{"compound": "titanium tantalum carbide TiTaC2", "space_group": "P2/m, #10", "method": "DFT-PBEsol", "E_f [eV per atom]": -0.86}
{"compound": "orthorhombic GeSe", "system": "2D sheet, thickness 1 layer", "method": "DFT-HSE06", "calculated E_gap [eV]": 1.59, "measured": "GeSe (Pnma): band gap = 1.26 eV (nanostructure, 4 layers, diffuse reflectance)"}